| Compound | Space group | Case | Functional | Remark | Result | measured |
|---|---|---|---|---|---|---|
| TaTiN | #157 | - | MACE-MPA-0 (machine-learned potential) | - | shear modulus (Hill average) 103.1 GPa; Young's modulus (Hill average) 271.6 GPa; elastic constant C11 396.0 GPa; elastic constant C12 169.7 GPa; elastic constant C13 168.9 GPa; elastic constant C33 416.9 GPa | - |
| Co5Pd | #164 | pressure: 5 GPa | CHGNet 0.3.0 (machine-learned potential) | without LO-TO splitting | highest zone-center phonon 229 cm⁻¹ | - |
| Ge3Si5C8 | P3m1 | - | DFT (r2SCAN) | - | volume 11 Å³ per atom | - |
| ScZrSnC | #164 | - | DFT (r2SCAN) | - | calculated band gap 0.0 eV | - |
| ZrWCoSi2 | #119 | +1.5% equibiaxial strain in (110) | DFT (PBEsol) | without LO-TO splitting | highest zone-center phonon 492 cm⁻¹ | - |
| LaPtSbO6 | #149 | +0.8% equibiaxial strain in (0001) | DFT (r2SCAN) | without LO-TO splitting | highest zone-center phonon 674 cm⁻¹ | - |
| GaBP2 | P3m1 | - | DFT (r2SCAN) | - | formation energy -0.2 eV per atom | - |
| CSi7 | #160 | - | DFT (r2SCAN) | - | density 2.448 g/cm³; mean distance to the nearest neighbour 2.184 Å; lattice constant a 3.672 Å; lattice constant c 36.35 Å; mean distance from the C site to its 4 nearest neighbours 2.123 Å | - |
| Mo3HfS7Te | #156 | - | r²SCAN+D3(BJ) | - | volume 20 Å³ per atom | - |
| SO2 | #41 | - | rVV10 | without LO-TO splitting | highest zone-center phonon 1190 cm⁻¹ | highest zone-centre phonon = 1322 cm⁻¹ (infrared absorption) |
| BaSiF6 | #148 | - | AFQMC | - | cohesive energy 5.269 eV/atom | - |
| Li2MgHgBi2 | #115 | - | DFT (PBEsol) | - | bulk modulus 35 GPa | - |
| CdHOBr | #186 | +4.5% equibiaxial strain in (0001) | r²SCAN+D3(BJ) | - | volume 17 Å³ per atom | - |
| LiO | P42/mnm | at 10 GPa | hybrid DFT (HSE06) | - | calculated band gap 5.7 eV | LiO (P63/mmc) at ambient pressure: optical gap = 3.0 eV (powder, 295 K, UV/Vis diffuse reflectance) |
| FeSnSi | I4/mmm | - | PET-OMat-S (machine-learned potential) | - | volume 16 Å³ per atom | - |
| Al6PAs5 | #115 | pressure: 3 GPa | DFT (PBEsol) | - | lowest optical phonon at the zone centre (negative if imaginary) 63.32 cm⁻¹; mean lattice thermal conductivity at 300 K 41.53 W/(m K); lattice thermal conductivity across the c axis at 300 K 45.51 W/(m K); lattice thermal conductivity along the c axis at 300 K 33.58 W/(m K); mean lattice thermal conductivity at 300 K with a single isotope of each element 41.53 W/(m K) | - |